Computed values

compound	symmetry	case	method	result	measured
Ge1 Hf2	I4/mcm	-	DFT (r2SCAN)	incompressibility 142 GPa	-
ordered MgSe0.8S0.2	Immm	-	QSGW with the vertex	quasiparticle band gap from QSGW including vertex corrections 3.77 eV; Eg^dir (QSGW + vertex) 3.79 eV	-
Pt8 Ti1	I4/mmm	-	r²SCAN+rVV10	elongation of the Wulff polyhedron 1.08; flatness of the minimum-surface-energy crystal shape 1; largest {hkl} Wulff area fraction 47 %; average surface energy γ_avg of the Wulff particle 2.36 J/m^2; ΔEf (5 nm particle) -0.208 eV/atom; Wulff shape sphericity Ψ 0.95	-
I6 K4 Sr1	R-3c	-	r²SCAN+rVV10	formation enthalpy -1.7 eV/atom	-
H5 K3 Zn1	I4/mcm	-	DFT (r2SCAN)	average volume per atom 17 Å3/atom	volume 17.83 Å³/atom (diffraction)
TbPdTl	P-62m	-	DFT (r2SCAN)	volumetric mass density 11.72 g/cc; energy relative to competing phases -23 meV atom⁻¹; density of states at the Fermi level 0.77 per eV per atom	-
As4 Ca3 Cu2 Pb2	P-3m1	-	DFT (r2SCAN)	G 25 GPa; Young modulus 61 GPa	-
BiMnVO5	P-1	-	r²SCAN+U	formation enthalpy -2.1 eV/atom	-
murchisite (Cr5S6)	P-31c	-	DFT (r2SCAN)	elongation of the Wulff polyhedron 1.03; flatness of the minimum-surface-energy crystal shape 1; average surface energy γ_avg of the Wulff particle 0.70 J/m^2; ΔEf (5 nm particle) -0.883 eV/atom; Wulff shape sphericity Ψ 0.94	-
Gd2 O6 Te1	P2_12_12_1	-	DFT (r2SCAN)	volumetric mass density 7.26 g/cc; energy relative to competing phases -129 meV atom⁻¹; atomization energy per atom 5.76 eV/atom	-
Cu3 K3 P2	R-3m	-	hybrid DFT (HSE06)	computed direct band gap 2.09 eV	-
Fe1 In1 O24 P6 Ti2 Zn2	R3	-	r²SCAN+U	G 51 GPa; Young modulus 136 GPa	-
K2CrO4	Pnma	no spin	DFT (r2SCAN)	volumetric mass density 2.79 g/cc; atomization energy per atom 4.51 eV/atom	K2CrO4 (orthorhombic, Pnma): density 2.732 g/cm³ (291 K)
Cu1 Hg1 In1 Te3	Cm	-	hybrid DFT (HSE06)	computed band-gap energy 0.5 eV	-
Ag2 Cd1 Se2 Sn1 Te2	C2	-	r²SCAN+rVV10	volumetric mass density 5.88 g/cc; energy relative to competing phases 42 meV atom⁻¹; atomization energy per atom 2.99 eV/atom	-
LaCu4Al	Cmmm	-	DFT (r2SCAN)	formation enthalpy -0.3 eV/atom	-